Calculated properties

Calculations on Cs$_2$Mn$_6$O$_7$ (#136) with PBE+U yield a length of lattice vector a of 11.29 Å and a c of 3.735 Å. With PBE+U, we obtain for Fe$_2$Ti$_2$O$_7$ (#12) a calculated k-mesh bandgap (can be wider than the actual bandgap, values under 0.1 eV given as 0) of 2.61 eV. Calculations on GeSi$_{11}$ (#25) (+3% axial strain in the [010] direction) with DFT (r2SCAN) yield a mean atomic volume of 21 Å3/atom. With DFT (PBE), we obtain for TiSiO4 (P321) a calculated lowest direct band-gap energy E$_{dir}$ of 3.557 eV. With vdW-DF2, we obtain for NiIn$_2$SnO$_6$ (#187) ((0001) plane strained biaxially by +3.6%, remaining dimensions unchanged) a density of states N(E) averaged over approximately E$_F$ ± 0.2 eV of 0.157 states/eV per atom. Calculations on an isolated sheet of WVS4 (+1.6% biaxial strain in its plane) with DFT (PBEsol) yield an average nearest-neighbor distance of 2.361 Å, a geometric thickness (center to center of the outermost atoms) of 3.007 Å, a shortest W–neighbor distance in the first coordination shell of 2.386 Å and a largest W–ligand distance in the first coordination shell of 2.400 Å. With PBE+U, we obtain for KMnZn3F9 (P-6c2) a formation energy per atom of -2.7 eV per atom. Calculations on zirconium silicon sulfide (ZrSiS) (#129) (-0.8% (110) biaxial strain) with PET-MAD-S 1.6 (machine-learned potential) yield a strain energy of 2.038 meV per atom and a mean in-plane stress σ$_∥$ (positive = tensile) of -2.363 GPa. Calculations on InAlSb2 (R3m) with DFT (LDA) yield a mean atomic volume of 31 Å3/atom. Calculations on Ag$_3$Cu$_2$NiSb$_2$ (#38) with DFT (PBEsol) yield a density of 9.569 g cm⁻³, an average nearest-neighbor distance of 2.695 Å, a length of lattice vector a of 4.407 Å, a b-axis length of 5.679 Å, a c of 10.44 Å and a Sb-site bond length averaged over the 12 nearest neighbours of 2.890 Å. With PBE+D3(BJ), we obtain for PbSnCl$_6$ (#146) an average electron effective mass of 1.43 m₀. Measurements on SnO (P4/nmm) find a band gap of 0.7 eV (indirect, approximate). Calculations on stannous oxide (SnO) (#36) with GW (G₀W₀@PBE) yield a calculated VBM–CBM gap of 1.7 eV. Calculations on Ta$_2$NbP$_3$ (#174) with revPBE yield a density of states N(E) averaged over approximately E$_F$ ± 0.2 eV of 0.414 states/eV per atom. As measured, La2Al2O6 (R-3c) has a formation enthalpy of -3588 kJ/mol, or -3.7185 eV/atom (298 K). Calculations on LaAlO3 (Imma) with DFT (PBE) yield a formation energy per atom of -3.3 eV per atom. With vdW-DF2, we obtain for K2SbNbO6 (Pm) (remark: doubtful: it includes the strain energy of another functional's geometry) a formation energy per atom of -2.3 eV per atom. With WC, we obtain for Mg$_3$ZnO$_4$ (#166) a formation energy per atom of -2.6 eV per atom. Calculations on a 2D sheet of ReW$_2$S$_3$Se$_3$ with DFT (PBEsol) (remark: doubtful) yield a work function of 4.2 eV. Calculations on B2 ruthenium monosilicide with DFT (PBE) yield a longitudinal wave speed c$_L$ in a polycrystal of 6.798 km/s, a speed of sound (shear waves, polycrystal) of 3.496 km/s and a Debye characteristic temperature from elastic data of 500.1 K. With CHGNet 0.3.0 (machine-learned potential), we obtain for InCu3O2 (R-3m) (+2.4% biaxial strain in the (0001) plane) a min. optical phonon freq. at Γ (imag. as negative) of 63.17 1/cm. Calculations on LuY (#187) with SCAN (remark: doubtful: it includes the strain energy of another functional's geometry) yield a formation energy per atom of 0.0 eV per atom. Calculations on Ti5V2C2N5 (R3m) with PET-OMAD-S (machine-learned potential) yield a min. optical phonon freq. at Γ (imag. as negative) of 105.2 1/cm. When GaN (F-43m) is measured, the highest zone-centre phonon is 552 cm⁻¹. Calculations on gallium(III) nitride (GaN) (#194) (P63/mmc symmetry prior to optimization) with DFT (PBE) (remark: without LO-TO splitting) yield a highest optical phonon frequency at Γ of 636 1/cm. Calculations on Zr$_2$MoRu$_3$Si$_3$ (#38) ((001) plane strained biaxially by +1.5%, remaining dimensions unchanged) with DFT (r2SCAN) yield a density of states N(E) averaged over approximately E$_F$ ± 0.2 eV of 0.574 states/eV per atom, a strain energy of 10.13 meV per atom and a mean in-plane stress σ$_∥$ (positive = tensile) of 6.990 GPa. Calculations on MoCr$_6$Co (#187) with DFT (PBE) yield a density of states N(E) averaged over approximately E$_F$ ± 0.2 eV of 1.673 states/eV per atom.